Computed values

According to TASK, Al$_{4}$PBiSb$_{2}$ (I$\bar{4}$2m, #121) has an effective mass of electrons of 0.28 m0.
According to GLLB-SC, ScSiSe$_{3}$ (R$\bar{3}$, #148) (+4.5% biaxial strain in the (0001) plane, other dimensions held) has a calculated band-gap energy of 2.65 eV.
At the DD-RSH-CAM level, GaAl$_{3}$P$_{4}$ (Pmm2, #25) (+1.5% biaxial strain in the (100) plane) shows a calculated band-gap energy of 2.23 eV.
At the EAM (force field) level, Fe$_{3}$PtPd$_{4}$ (Pmmm, #47) shows a Hill shear modulus of 60.67 GPa, a modulus of elasticity (Hill average) of 163.8 GPa, a Poisson's ratio ν$_{H}$ in the Hill approximation of 0.350, a longitudinal sound velocity v$_{l}$ (polycrystalline) of 4.671 km s⁻¹, a transverse wave speed c$_{T}$ in a polycrystalline solid of 2.245 km s⁻¹ and an elastic-constant Debye temperature T$_{D}$ of 314.9 K.
According to MACE-MPA-0 (machine-learned potential), CrTa$_{4}$VB$_{6}$ (P2/m, #10) has a bulk modulus K of 294 GPa.
According to PET-OMat-S (machine-learned potential), CoNi$_{2}$CuSn$_{4}$ (P3m1, #156) has a lowest zone-centre optic mode frequency (negative when imaginary) of 73.23 cm-1.
According to r²SCAN-L, TiCu$_{2}$Pt (P4/mmm, #123) has an electronic density of states near the Fermi level (within about 0.2 eV) of 1.004 states/eV per atom, a mean magnitude of the group velocity on the Fermi surface of 2.961 10⁵ m/s, a spin polarisation of the electronic states near the Fermi level of 12.17 % and a highest spin moment of any atom of 0.564 μB.
At the PBEsol level, Cd2AuZn3 (R-3m) (+1% biaxial strain in the (0001) plane) shows an electronic density of states near the Fermi level (within about 0.2 eV) of 0.240 states/eV per atom and a mean in-plane stress (negative in compression) of 1.263 GPa.
At the LDA level, MoReSe4 (P21/m) (remark: doubtful: it includes the strain energy of another functional's geometry) shows a formation enthalpy of -0.46 eV per atom.
According to r²SCAN+D3(BJ), C$_{4}$N$_{5}$S$_{3}$ (P$\bar{1}$, #2) (at 1 GPa) has a maximum distance from N to its first-shell neighbors of 1.625 Å and a change in cell volume of -5.078 %.
At the PET-OMat-S (machine-learned potential) level, VCo (Pm$\bar{3}$m, #221) (+1.5% uniaxial strain along [111]) shows a cell volume per atom of 12.2 Å^3/atom.
At the PET-OMAD-S (machine-learned potential) level, Cu$_{3}$AsS$_{4}$ (Pc, #7) shows a Hill shear modulus of 16.84 GPa, a modulus of elasticity (Hill average) of 46.73 GPa, a largest normal-mode wavenumber at the simulation cell's Brillouin-zone center of 342.0 cm-1, a ΔE vs. Pmn21 order of 54.31 meV/atom, a Poisson's ratio ν$_{H}$ in the Hill approximation of 0.387 and a longitudinal sound velocity v$_{l}$ (polycrystalline) of 4.458 km s⁻¹. In experiments on Cu3AsS4 (phase not stated), the shear modulus is 47.5 GPa (298 K, ultrasound), the Young's modulus is 132 GPa (298 K) and the longitudinal speed of sound is 5.5 km/s (298 K, ultrasound).
According to HSE06+D3, C$_{7}$Cl$_{5}$N (Pc, #7) has a calculated band-gap energy of 4.04 eV.
According to LDA, NaLiBeGeSe$_{4}$ (I$\bar{4}$, #82) has a calculated band-gap energy of 1.93 eV.
According to HSE06, wurtzite MgTe (+5.4% shear strain between [1-100] and [11-20]) has a mean nearest-neighbour distance of 2.786 Å, a shortest Mg–neighbor distance in the first coordination shell of 2.786 Å and a maximum distance from Mg to its first-shell neighbors of 2.809 Å.
According to PBEsol, MnFePt$_{2}$Ni$_{4}$ (Pmm2, #25) (-1.6% biaxial strain in the (001) plane) has a maximum distance from Ni to its first-shell neighbors of 2.672 Å and a lattice strain Δd/d$_{0}$ of the (001) planes of 1.882 %.
At the PET-OMat-S (machine-learned potential) level, FeNi$_{5}$As (P4/mmm, #123) shows a c$_{44}$ of 93.14 GPa, a Poisson's ratio ν$_{H}$ in the Hill approximation of 0.321, a longitudinal sound velocity v$_{l}$ (polycrystalline) of 5.628 km s⁻¹, a transverse wave speed c$_{T}$ in a polycrystalline solid of 2.888 km s⁻¹ and an elastic-constant Debye temperature T$_{D}$ of 419.4 K.
According to HSE06+D3(BJ), C$_{12}$H$_{14}$Cl$_{4}$N$_{4}$O$_{2}$Pt (P$\bar{1}$, #2) (at 1.5 GPa) has a calculated smallest valence-to-conduction band gap at the same k-point of 2.835 eV.
At the RPA@r²SCAN level, CaSnS$_{2}$ (R$\bar{3}$m, #166) shows a ΔE vs. P4/mmm order of 50.77 meV/atom.
According to HSE06, FePdS$_{2}$ (P$\bar{6}$m2, #187) (at 4 GPa) (remark: doubtful) has a cell volume per atom of 16.0 Å^3/atom.
At the r²SCAN+rVV10 level, GaAl$_{5}$N$_{5}$Sb (P3m1, #156) (+2.25% biaxial strain in the (0001) plane) shows a cell length a of 3.170 Å, a c-axis lattice parameter of 18.65 Å, a D$_{calc}$ of 4.055 g/cm^3, a mean nearest-neighbour distance of 1.990 Å, a shortest Sb–neighbor distance in the first coordination shell of 2.769 Å and a maximum distance from Sb to its first-shell neighbors of 3.170 Å.
At the MS-PBEl level, TiAl3-type TaPd$_{3}$ (+1% biaxial strain in the (110) plane, other dimensions held) shows an electronic density of states near the Fermi level (within about 0.2 eV) of 0.348 states/eV per atom and a mean magnitude of the group velocity on the Fermi surface of 5.369 10⁵ m/s.
According to r2SCAN, InAl$_{4}$N$_{2}$As$_{3}$ (I$\bar{4}$m2, #119) has an electronic density of states near the Fermi level (within about 0.2 eV) of 0.098 states/eV per atom, a Hill shear modulus of 45.84 GPa, a modulus of elasticity (Hill average) of 119.3 GPa, a c$_{11}$ of 169.0 GPa, a c$_{12}$ of 69.48 GPa and a c$_{13}$ of 78.90 GPa.
According to PBEsol, Cu$_{2}$ZnSnS$_{4}$ (Ama2, #40) has a formation enthalpy of -0.41 eV per atom. When Cu2ZnSnS4 (I-4) is measured, the formation enthalpy is -467.6 kJ/mol, or -0.6058 eV/atom.